First-principles data

Task: estimate the r2SCAN+rVV10 result for orthorhombic Y₄SbO₄Br in Cmmm, no. 65.
Answer: volume 18.7 Å³ per atom

Task: estimate the DFT (r2SCAN) result for La2Si2Te in P-6m2.
Answer: volume 26.7 Å³ per atom

Q: What does DFT-PBE give for ScVNi2Si2 in Pmn21?
A: The volume is 13.5 Å³ per atom.

In the lab, Hf (P63/mmc) shows a volume of 22.35 Å³/atom (diffraction).
Q: What does DFT (r2SCAN) give for omega-Hf?
A: The volume is 22.1 Å³ per atom.

Task: estimate the DFT (r2SCAN) result for hexagonal PtGd₂Sb₂ in P6₃mc, no. 186.
Answer: volume 26.0 Å³ per atom

Task: estimate the DFT (r2SCAN) result for cubic Hg₇Gd in Fm3̄m, no. 225.
Answer: volume 25.3 Å³ per atom

Task: estimate the r2SCAN+rVV10 result for monoclinic BiRb in P2₁/c, no. 14.
Answer: volume 44.2 Å³ per atom

Task: estimate the DFT (r2SCAN) result for CeU4N5 in R-3m.
Answer: volume 15.0 Å³ per atom

Task: estimate the DFT (r2SCAN) result for orthorhombic Ni₂Ba₃F₁₀ in Amm2, no. 38.
Answer: volume 15.9 Å³ per atom

Task: estimate the DFT (r2SCAN) result for monoclinic Rh₃Ni₁₀H₅ in C2/m, no. 12.
Answer: volume 8.9 Å³ per atom

Q: What does DFT (r2SCAN) give for La3Ac2Sb3As in P63/mcm?
A: The volume is 33.2 Å³ per atom.

When AlRbO2 (Fd-3m) is measured, the volume is 15.47 Å³/atom (diffraction).
Task: estimate the DFT-PBE result for tetragonal AlRbO₂ in P4₁2₁2, no. 92.
Answer: volume 16.2 Å³ per atom

Q: What does DFT (r2SCAN) give for trigonal AlVLiH₆ in P3̄1c, no. 163?
A: The volume is 8.1 Å³ per atom.

Task: estimate the DFT (r2SCAN) result for trigonal W₂LiRb₂CsO₈ in P3̄m1, no. 164.
Answer: volume 18.2 Å³ per atom

Q: What does DFT (r2SCAN) give for hexagonal CuEuSb in P6₃/mmc, no. 194?
A: The volume is 24.7 Å³ per atom.

Task: estimate the DFT (r2SCAN) result for pentlandite-type RuCo₈S₈.
Answer: volume 13.9 Å³ per atom

Q: What does DFT (r2SCAN) give for orthorhombic ReVSc in Cmcm, no. 63?
A: The volume is 16.9 Å³ per atom.

Task: estimate the r2SCANh result for Ra2ThTiO6 in Amm2.
Answer: volume 17.1 Å³ per atom

Q: What does DFT (r2SCAN) give for monoclinic AgF₃ in C2/c, no. 15 (spin polarization neglected)?
A: The volume is 14.5 Å³ per atom.

Q: What does DFT (r2SCAN) give for monoclinic Be₂PO₄F in P2₁, no. 4?
A: The volume is 10.2 Å³ per atom.

Q: What does r2SCAN+U give for Mn2FeF6 in P42/mnm?
A: The volume is 12.9 Å³ per atom.

Task: estimate the r2SCAN+rVV10 result for triclinic Nb₂TaLu₃O₁₂ in P1, no. 1 (spin polarization neglected).
Answer: volume 11.6 Å³ per atom

Task: estimate the DFT-PBE result for orthorhombic ZrK₂Se₃ in Cmc2₁, no. 36.
Answer: volume 33.7 Å³ per atom

Task: estimate the DFT (r2SCAN) result for cubic ZnFe₂Ti in Fm3̄m, no. 225.
Answer: volume 13.4 Å³ per atom

Q: What does DFT (r2SCAN) give for tetragonal Ni₅FeMg₂B₂ in P4/mbm, no. 127?
A: The volume is 10.8 Å³ per atom.

Q: What does DFT (r2SCAN) give for tetragonal RhFeMn₄ in P4/mmm, no. 123?
A: The volume is 13.6 Å³ per atom.

Q: What does HSEsol give for orthorhombic CuRb₂Cl₃ in Pnma, no. 62?
A: The volume is 27.8 Å³ per atom.

Task: estimate the r2SCAN+D4 result for tetragonal LiOH·2H₂O in P4mm, no. 99.
Answer: volume 8.3 Å³ per atom

Task: estimate the DFT (r2SCAN) result for orthorhombic SnSrRaO₄ in Aem2, no. 39.
Answer: volume 16.2 Å³ per atom

Q: What does DFT (r2SCAN) give for triclinic Bi₂RbF₇ in P1, no. 1?
A: The volume is 17.8 Å³ per atom.

Measurements on CuSr2O2Cl2 (I4/mmm) find a volume of 17.63 Å³/atom (diffraction).
Task: estimate the r2SCAN+rVV10 result for tetragonal CuSr₂O₂Cl₂ in I4/mmm, no. 139.
Answer: volume 17.3 Å³ per atom

Task: estimate the r2SCANh result for TlY3F10 in Fm-3m.
Answer: volume 13.9 Å³ per atom